Pb7F12Br2 (P-6): calculated and measured properties

Lattice constant a: calculated: r2SCAN meta-GGA 10.35 Å | expt.: 10.356 Å (293 K, diffraction)
Lattice constant c: calculated: r2SCAN meta-GGA 4.01 Å | expt.: 4.022 Å (293 K, diffraction)
Volume: calculated: r2SCAN meta-GGA 17.71 Å³/atom | expt.: 17.79 Å³/atom (293 K, diffraction)